First-principles data

When NiCdO4 (Imma, #74) (external pressure of 6 GPa) is calculated with PET-OMAD-S (machine-learned potential), the volume per atom is 12.6 Å³ per atom.

When V2TaNbO8 (C222, #21) (-4.5% (001) biaxial strain) is calculated with SevenNet-0 (machine-learned potential), the volume per atom is 12.4 Å³ per atom.

We ran MACE-MPA-0 (machine-learned potential) on scheelite-type potassium pertechnetate and found that its volume per atom is 18.8 Å³ per atom. In experiments on it, the volume is 16.99 Å³/atom (diffraction).

We ran PET-OMAD-S (machine-learned potential) on Pt3PdGeSi3 (Pm, #6) and found that its volume per atom is 15.1 Å³ per atom.

When AgCu5Al6 (Pmmm, #47) is calculated with MACE-MPA-0 (machine-learned potential), the volume per atom is 14.0 Å³ per atom.

When AlTa5C6 (P-3m1, #164) is calculated with PET-OMat-S (machine-learned potential), the volume per atom is 11.0 Å³ per atom.

We ran r2SCAN on Cd3Hg2S3Se2 (R3m, #160) (-1.5% (0001) biaxial strain) and found that its volume per atom is 26.6 Å³ per atom.

When ThBiTe (P4/nmm, #129) is calculated with PBEsol, the volume per atom is 30.1 Å³ per atom.

When chalcopyrite ZnGeAs2 (I-42d) is calculated with LDA, the volume per atom is 21.7 Å³ per atom. As measured, it has a volume of 22.40 Å³/atom (diffraction).

We ran PBEsol on silicon carbide (P6_3/mmc, #194) and found that its volume per atom is 8.4 Å³ per atom. As measured, SiC (R3m) has a volume of 10.35 Å³/atom (diffraction).

When Ga3AlP4 (Amm2, #38) (+1% (001) biaxial strain) is calculated with PBE, the volume per atom is 21.1 Å³ per atom.

We ran SevenNet-0 (machine-learned potential) on rock salt strontium telluride (Fm-3m, #225) (+2.4% axial strain in the [001] direction) and found that its volume per atom is 38.7 Å³ per atom.

We ran PBEsol on Cs2LiSbI6 (Fm-3m, #225) (-1.5% (001) biaxial strain) and found that its volume per atom is 40.1 Å³ per atom.

When MnFePt2 (I-4m2) is calculated with PBE, the volume per atom is 14.3 Å³ per atom.

We ran LDA on lanthanum niobate (P-4m2, #115) and found that its volume per atom is 12.0 Å³ per atom. Experimentally, LaNbO4 (C2/c) has a volume of 13.95 Å³/atom (diffraction).

We ran LDA on MoAsI (Pnma, #62) (external pressure of 6 GPa) and found that its volume per atom is 20.3 Å³ per atom.

We ran r2SCAN on SnGeSi (Imm2, #44) (-1.6% (100) biaxial strain) and found that its volume per atom is 24.8 Å³ per atom.

We ran SevenNet-l3i5 (machine-learned potential) on RuCo (Pm) (+0.75% biaxial strain in the (001) plane) and found that its volume per atom is 12.5 Å³ per atom.

We ran PET-OMat-S (machine-learned potential) on hexagonal rhenium diboride (P6_3/mmc, #194) (+1% axial strain in the [1-100] direction) and found that its volume per atom is 9.2 Å³ per atom. Experiment gives unstrained ReB2 (P63/mmc) a volume of 9.08 Å³/atom (diffraction).

We ran PET-MAD-S 1.6 (machine-learned potential) on Hf2Ti3N5 (C2/m, #12) and found that its volume per atom is 10.5 Å³ per atom.

When Ti2N2O (Cmc21) (+1% uniaxial strain along [100]) is calculated with PBEsol, the volume per atom is 16.3 Å³ per atom.

When potassium tritelluride (Pnma, #62) (+0.75% (001) biaxial strain) is calculated with PET-OMat-S (machine-learned potential), the volume per atom is 39.7 Å³ per atom. Experiment gives unstrained K2Te3 (Pnma) a volume of 38.32 Å³/atom (diffraction).

We ran LDA on cubic zirconia and found that its volume per atom is 10.6 Å³ per atom. Measurements on ZrO2 (Fm-3m) find a volume of 10.99 Å³/atom (diffraction).

We ran PBE on Ge3Sn3N8 (Imm2, #44) and found that its volume per atom is 12.0 Å³ per atom.